Calculated properties

r²SCAN gives RbY2TlSe4 [P-6m2] (remark: without LO-TO splitting) a maximum zone-center phonon frequency (no LO-TO splitting) of 230 cm^-1.

r²SCAN gives Al4TaHf [F-43m, No. 216] a N(E) within ~0.2 eV of EF of 0.427 states/eV per atom, a Drude plasma energy ħω_p averaged over directions of 4.312 eV and a (ρλ)_avg over directions of 16.04 10⁻¹⁶ Ω m².

r²SCAN gives SnMgRb2Se4 [I-4, No. 82] a volume per atom of 33.5 A^3/atom.

GGA-PBEsol gives Cu4Zn5 [I4/mmm, No. 139] (remark: without LO-TO splitting) a maximum zone-center phonon frequency (no LO-TO splitting) of 205 cm^-1.

PBEsol+SOC predicts that η-Mn3N2 (uniaxial strain ε = -2.4% along [001]) has a N(E) within ~0.4 eV of EF of 0.524 states/eV per atom, a maximum spin magnetic moment on a single atom of 3.128 μ_B and a maximum magnitude of the site-projected orbital moment of 0.013 μ_B. Experimentally, unstrained Mn3N2 (I4/mmm) has an ordered moment of 3.4 μB (for Mn, 11 K, neutron powder diffraction).

r²SCAN predicts that Ag2GeS2Te [Cmc21, No. 36] has a reciprocal of the direction-averaged inverse hole effective mass of 0.236 m_0 and an ω_max(Γ) of the simulation cell of 393.2 cm^-1.

r²SCAN gives RbCsGeF4Br2 [I-4m2, No. 119] (remark: doubtful) a reciprocal of the direction-averaged inverse hole effective mass of 3.157 m_0.

HSE predicts that Pb6GeSn5 [P3m1, No. 156] has a theoretical band gap of 0.00 eV.

r2SCAN+D3(BJ)-ATM+SOC predicts that LuK3BrCl5 [P1, No. 1] has a formation energy per atom of -2.42 eV atom⁻¹.

rVV10 predicts that InSbS3 [C2/m, No. 12] (under biaxial strain of +1% in the (100) plane) (remark: without LO-TO splitting) has a maximum zone-center phonon frequency (no LO-TO splitting) of 292 cm^-1.

LAK gives Bi2LaO4I [P4/mmm, No. 123] a theoretical band gap of 1.87 eV.

r²SCAN gives TeSe3O12 [P2, No. 3] an electron effective mass of 0.44 m_0.

HSE predicts that Mg2SrH6 [P-31m, No. 162] (under biaxial strain of -1.5% in the (11-20) plane) has an a of 5.095 angstrom, a unit cell dimension c of 5.052 angstrom, a volumetric mass density of 2.054 g/cc, a mean distance to the closest neighbouring atom of 1.985 angstrom, a shortest bond length from Sr to its first coordination sphere of 2.402 angstrom and a distance from Sr to its farthest first-shell neighbor of 2.411 angstrom.

HSE gives LaSr [P4/nmm, No. 129] (remark: doubtful: it includes the strain energy of another functional's geometry) a formation energy per atom of 0.10 eV atom⁻¹.

HSE gives B2 FeCo (under biaxial strain of -3% in the (111) plane) a N(E) within ~0.2 eV of EF of 0.138 states/eV per atom, a spin polarization P close to the Fermi level of 59.53 %, a maximum spin magnetic moment on a single atom of 3.307 μ_B, a strain-induced change in total energy of 28.16 meV per atom and an avg. in-plane stress (+ = tension) of -13.47 GPa. Experiment gives unstrained Fe0.5Co0.5 (B2, Pm-3m) an ordered moment of 3 μB (for Fe, ordered alloy, approximate value, polarised neutron diffraction).

GGA-PBEsol predicts that WPtCaO6 [P312, No. 149] has a minimum optical phonon frequency ω_min at the Γ point (imaginary modes negative) of 105.4 cm^-1, a mean high-frequency relative permittivity of 5.491, a zero-frequency electronic refractive index (directional average) of 2.343 and an extraordinary minus ordinary refractive index of -0.621.